First-principles data

| Formula | Symmetry | Case | Method | Remark | Result | experiment |
|---|---|---|---|---|---|---|
| CoLaSbS | R-3m | - | r2SCAN | - | near-Fermi-level density of states (DOS, window half-width ≈ 0.2 eV) 0.670 states/eV per atom | - |
| Na2PdI6 | R-3 | - | r2SCAN-L | doubtful: it includes the strain energy of another functional's geometry | enthalpy of formation -0.86 eV/atom | - |
| Zn2Hg3S5 | R3m | cell parameters taken from Hg3Zn2Se5 | HSE06 | - | calculated smallest valence-to-conduction band gap at the same k-point 0.714 eV | - |
| Nb3TaN4 | P2_1/m | P = 6 GPa | r2SCAN | doubtful: the cell's symmetry or starting geometry may have kept it from a lower structure | near-Fermi-level density of states (DOS, window half-width ≈ 0.4 eV) 0.347 states/eV per atom | - |
| alpha-BeO | - | -1.2% axial strain in the [1-100] direction | MS1 | - | V/N 6.8 A^3/atom | unstrained BeO (P63mc): volume 6.90 Å³/atom (diffraction) |
| VZrS2Se2 | P-3m1 | - | LDA | doubtful: the average over energy may be far from the value at the Fermi level itself, and can even change the other way | near-Fermi-level density of states (DOS, window half-width ≈ 0.2 eV) 0.384 states/eV per atom | - |
| Cu21Ir2Ag | P2/m | - | HSE06 | - | enthalpy of formation 0.07 eV/atom | - |
| La2CoSiGe | Cm | -2.4% uniaxial strain along [100], other dimensions held | r2SCAN | - | near-Fermi-level density of states (DOS, window half-width ≈ 0.2 eV) 0.736 states/eV per atom | - |
| VNbO5 | P4/nmm | - | PBEsol | - | enthalpy of formation -2.52 eV/atom | - |
| La2MgSiO6 | R-3 | - | r2SCAN | doubtful: two programs disagree under PBEsol | θ_D^el 564.4 K | - |
| InScS2 | R-3m | - | PET-MAD-S 1.6 (machine-learned potential) | - | V/N 22.9 A^3/atom | - |
| AlCo3 | R-3m | - | SevenNet-l3i5 (machine-learned potential) | - | V/N 11.4 A^3/atom | - |